At the DFT-PBEsol level, ordered In0.125Ga0.875Sb (#216) shows a bulk modulus of 50 GPa.
At the hybrid DFT (HSE06) level, Fr2RbBiH6 (#225) shows a highest Γ-point phonon frequency of the simulation cell of 1215 1/cm.
According to PET-OMat-S+D3(BJ) (machine-learned potential), Bi2Te3 (R-3c) has a mean atomic volume of 37.4 Å³ per atom. When Bi2Te3 (R-3m) is measured, the volume is 33.95 Å³/atom (diffraction).
At the MACE-MPA-0 (machine-learned potential) level, ordered Hg0.25Mg0.75O (#115) shows a heat of formation of -2.13 eV per atom.
At the r2SCAN+D3(BJ) level, SnPt2S4Se2 (P3m1) (+1.5% uniaxial strain along [1-100]) shows a length of lattice vector a of 3.675 Å, a c of 16.27 Å, a mass density of 7.000 g/cm³, a mean distance to the closest neighbouring atom of 2.483 Å, a shortest center-to-vertex distance in the Se coordination polyhedron of 2.481 Å and a longest Se–neighbour distance in the first coordination sphere of 2.674 Å.
According to DFT (r2SCAN), CoSi (Pnma) (+0.5% uniaxial strain along [010]) has a DOS within ~0.2 eV of EF of 0.490 states/eV per atom.
According to PET-OMAD-S+D3(BJ) (machine-learned potential), Ba2La4SO7 (#160) ((0001) biaxial strain, ε∥ = +4.5%, ε⊥ = 0) has a strain energy per atom of 30.04 meV per atom and a mean in-plane stress σ∥ (positive = tensile) of 4.788 GPa.
At the r2SCAN+SOC level, NaCl-type chromium monocarbide ((110) in-plane biaxial strain of +1.6%) shows a net magnetization of 0.95 μB/atom.
According to DFT (r2SCAN), TaMo7 (Im-3m) has a DOS within ~0.2 eV of EF of 0.559 states/eV per atom.
At the hybrid DFT (HSE06) level, TaIr2Au (#71) shows a mean atomic volume of 15.5 Å³ per atom.
According to MACE-MPA-0 (machine-learned potential), Ba2Mg2As2O (#139) has an elastic stiffness constant C44 of 20.30 GPa, a Poisson's ratio from the Hill-averaged bulk and shear moduli of 0.199, a polycrystalline longitudinal elastic wave velocity vl of 3.767 km/s, a transverse wave speed cT in a polycrystalline solid of 2.308 km/s and a Debye temperature (elastic) of 263.4 K.
At the hybrid DFT (HSE06) level, NbW3 (#71) (P = 4 GPa) shows a mean atomic volume of 16.0 Å³ per atom.
At the PET-OMAD-S (machine-learned potential) level, Pb3CdS2Se2 (#160) shows a mean atomic volume of 25.4 Å³ per atom.
At the EV93 level, Na3HF2 (#71) shows a mean electronic dielectric constant ε∞ of 2.048 and a n_avg (long-wavelength limit, mean over directions) of 1.431.
At the MACE-MPA-0 (machine-learned potential) level, LaNi3Cu2 (#191) shows a mean atomic volume of 14.9 Å³ per atom.
According to MN12-L, HfAlB4 (#191) (SL with (m, n) = (1, 1)) has a DOS within ~0.4 eV of EF of 0.172 states/eV per atom.
According to OFR2, ZrLiSi (#187) has a heat of formation of -0.43 eV per atom.
At the mBEEF level, Mo3Cu (#223) shows a heat of formation of 0.16 eV per atom.
According to DFT (r2SCAN), Ti2AgCu (P4mm) (on the lattice of Hf2AgCu) has a DOS within ~0.2 eV of EF of 0.664 states/eV per atom and an average Fermi velocity of 3.337 10⁵ m/s.
At the DFT-PBEsol level, CaCoCu2O4 (#123) shows a frequency of the lowest Γ-point optical mode (negative values denote imaginary frequencies) of 97.24 1/cm.
At the rMS-RPBEl level, RhB2 (Pmmn) shows a theoretical band gap of 0.00 eV.
At the HISS level, Ni2B (I4/mcm) (-1.2% uniaxial strain along [001]) shows a mean atomic volume of 8.3 Å³ per atom. As measured, unstrained Ni2B (I4/mcm) has a volume of 8.82 Å³/atom (diffraction).
According to DFT (r2SCAN), LaAgIn5 (#123) has a mean atomic volume of 25.9 Å³ per atom.
According to DFT (r2SCAN), Ag2ZnGeTe4 (I-42m) has a heat of formation of -0.19 eV per atom.